With PBE, we obtain for L10 FeNi (space group P4/mmm) a net moment of 1.57 μB/atom. Experimentally, Fe0.5Ni0.5 (alloy, Fm-3m) has a saturation moment per atom of 1.65 μB (magnetisation).

With LDA, we obtain for WMo3S8 (space group P-6m2) a mean electron mass of 0.58 m_e.

Calculations on CuAu-ordered Ga₂SbAs (at a pressure of 4 GPa) with HSE06 yield a calculated smallest direct gap of 0.559 eV. As measured, GaAs0.5Sb0.5 (alloy, F-43m) at ambient pressure has a band gap of 0.81 eV.

Calculations on BaAl₂HfO₆ (space group R32, rhombohedral) with LDA+U yield a calculated band gap of 3.16 eV.

With SevenNet-0 (machine-learned potential), we obtain for hexagonal WC (+1.2% shear, axes [11̄00] and [112̄0]) an energy relative to the unstrained cell of 0.494 meV/atom and a shear stress of 1.248 GPa.

Calculations on PbSnO₃ (space group P4mm, tetragonal) with PBEsol yield a density of 9.045 g/cm³, a mean distance to the nearest neighbour of 2.135 Å, a lattice constant a of 4.076 Å and a mean distance from the Sn site to its 5 nearest neighbours of 2.044 Å. When PbSnO3 (phase not stated) is measured, the density is 8.1 g/cm³.

Calculations on rhombohedral Sb (space group R-3m) (-3% biaxial strain in the (10-10) plane) with PBE yield a volume of 30.6 Å³/atom. In the lab, unstrained Sb (R-3m) shows a volume of 29.99 Å³/atom (78 K, diffraction).

Calculations on GaAl (space group C2/m, monoclinic) ((001) in-plane biaxial strain of +3%, no out-of-plane cell relaxation) with PBEsol yield a calculated band gap of 0.00 eV.

Calculations on cubic AlLaO₃ (uniaxial [110] strain of +3%) with PBEsol yield a hole mass (harmonic mean over directions) of 0.916 m_e, an energy relative to the unstrained cell of 9.783 meV/atom and a uniaxial stress, positive in tension of 9.806 GPa.

With PBEsol, we obtain for Be (space group P6₃/mmc, hexagonal) ((0001) in-plane biaxial strain of +1.6%, no out-of-plane cell relaxation) a mean distance to the nearest neighbour of 2.219 Å, a shortest distance from Be to its first shell of neighbours of 2.219 Å and a longest distance from Be to its first shell of neighbours of 2.293 Å.

Calculations on W₃MoO₁₂ (space group P4, tetragonal) ((001) in-plane biaxial strain of +2%, no out-of-plane cell relaxation) with PBEsol yield a mean distance to the nearest neighbour of 1.831 Å, a shortest distance from Mo to its first shell of neighbours of 1.736 Å and a longest distance from Mo to its first shell of neighbours of 1.901 Å.

Calculations on GeSi₃ (space group R3, rhombohedral) with PBEsol (remark: doubtful: it includes the strain energy of another functional's geometry) yield an energy of formation of 0.02 eV/atom.

With PET-OMat-S (machine-learned potential), we obtain for PbZrO₃ (space group Amm2, orthorhombic) ((010) in-plane biaxial strain of +0.8%) a volume of 15.1 Å³/atom. In the lab, unstrained PbZrO3 (Amm2) shows a volume of 14.36 Å³/atom (diffraction).

Calculations on InAl (space group R-3m) with r2SCAN yield a lowest optical phonon at the zone centre (negative if imaginary) of 52.13 cm⁻¹.

Calculations on TaNbZr₂Si₄ (space group Pmmm, orthorhombic) (at a pressure of 2.5 GPa) with LAK yield a density of states within about 0.2 eV of the Fermi level of 0.412 states/eV per atom.

Calculations on Sr₂ZrPbO₆ (space group C2/m, monoclinic) with r2SCAN+rVV10 (remark: doubtful) yield a hole mass (harmonic mean over directions) of 2.260 m_e.

Calculations on NbAs (space group I4₁md, tetragonal) ((001) in-plane biaxial strain of -1.2%) with PBEsol yield a strain normal to the (001) plane of 1.441 %.

With PBEsol, we obtain for Ba₂ZrTiO₆ (space group P4/mmm, tetragonal) (at a pressure of 2 GPa) a mean electron mass of 0.67 m_e.

Calculations on AlB2-type ScB₂ (uniaxial [112̄0] strain of +2%) with r2SCAN yield a volume of 10.3 Å³/atom. When unstrained ScB2 (P6/mmm) is measured, the volume is 10.08 Å³/atom (diffraction).

Calculations on ZrTi₃O₈ (space group Immm, orthorhombic) with r2SCAN yield a longest distance from Zr to its first shell of neighbours of 2.083 Å.

With PBE, we obtain for WSe₃ (space group P4/nmm, tetragonal) (remark: doubtful) a volume of 37.3 Å³/atom.

Calculations on Au (space group Im-3m) with RPBE+D3 yield a bulk modulus of 118 GPa. In the lab, Au (Fm-3m) shows a bulk modulus of 173.2 GPa (298 K, isothermal).

With LDA, we obtain for CsKMoF6 (space group F-43m) (+1.6% uniaxial strain along [111]) a calculated band gap of 0.00 eV.

Calculations on CdZnSe₂ (space group P3m1, trigonal) with PET-OMat-S (machine-learned potential) yield an elastic constant C44 of 17.27 GPa.

Calculations on MgAg₂CrF₇ (space group Imma, orthorhombic) with r2SCAN yield a net moment of 0.27 μB/atom.

With PET-MAD-S 1.6 (machine-learned potential), we obtain for InGaN₂ (space group P3m1, trigonal) (uniaxial [11̄00] strain of +1.5%) an energy relative to the unstrained cell of 1.733 meV/atom and a uniaxial stress, positive in tension of 2.876 GPa.

Calculations on Pb₂RuSnO₆ (space group I4/m, tetragonal) with PBEsol yield a net moment of 0.20 μB/atom.

Calculations on PbSnSe₂ (space group R3̄m, rhombohedral) with PET-OMat-S (machine-learned potential) yield an energy of formation of -0.50 eV/atom.

With LAK, we obtain for V2CO (space group R-3m) (-1.5% biaxial strain in the (0001) plane) a density of states within about 0.2 eV of the Fermi level of 0.469 states/eV per atom and a mean Fermi velocity of 4.317 10⁵ m/s.

With rev-vdW-DF2, we obtain for NaBS₂ (space group Pmc2₁, orthorhombic) a volume of 21.3 Å³/atom. When NaBS2 (R-3c) is measured, the volume is 20.65 Å³/atom (diffraction).

With PBEsol, we obtain for Sc₃TaO₇ (space group C222₁, orthorhombic) (remark: doubtful: it includes the strain energy of another functional's geometry) an energy of formation of -3.41 eV/atom.

With PBEsol, we obtain for YZnNi₄ (space group Cmmm, orthorhombic) an energy of formation of -0.39 eV/atom.